Computed values

Cd3In [Pm-3m]
functional: PBEsol
V/N: 22.0 Å3/atom

AgPd [P3m1], -1.2% biaxial strain in the (11-20) plane
functional: PBE
V/N: 16.3 Å3/atom

Fe4Co [Fmmm], +1% uniaxial strain along [010]
functional: MACE-MPA-0 (machine-learned potential)
V/N: 11.8 Å3/atom

L12 LuAl3 [Pm-3m]
functional: PBE
V/N: 18.4 Å3/atom

InAlPSb [Pmm2], +2.25% uniaxial strain along [100]
functional: optB88-vdW
V/N: 28.7 Å3/atom

BAlN2 [C2]
functional: PET-OMat-S (machine-learned potential)
V/N: 9.1 Å3/atom

ordered Pd2Ge0.5Si0.5 [P-6m2]
functional: MACE-MPA-0 (machine-learned potential)
V/N: 14.9 Å3/atom

ordered Mg0.5Hg0.25Zn0.25Te [R3m]
functional: PBE
V/N: 33.8 Å3/atom

ordered Mg0.5Zn0.5Se [R-3m], at 1.5 GPa
functional: PET-MAD-S 1.6 (machine-learned potential)
V/N: 19.3 Å3/atom

LiHgB2C2 [P-3m1], at 8 GPa
functional: PBE+D4
V/N: 9.5 Å3/atom

LiCuCl2 [R-3m], at 9 GPa
functional: PW91
V/N: 14.8 Å3/atom

Bi3Sb5 [R3m]
functional: PBEsol
V/N: 31.8 Å3/atom

Li2GeMoO6 [R-3]
functional: r²SCAN
V/N: 9.5 Å3/atom

cubic perovskite CsPbF3
functional: vdW-DF-cx
V/N: 22.8 Å3/atom
experiment: volume = 21.77 Å³/atom (diffraction)

ordered AlAs0.5P0.5 [P3m1]
functional: PBE+D3
V/N: 21.9 Å3/atom

ordered Sn0.125Si0.875C [P3m1], +1.5% uniaxial strain along [11-20]
functional: PBE
V/N: 11.3 Å3/atom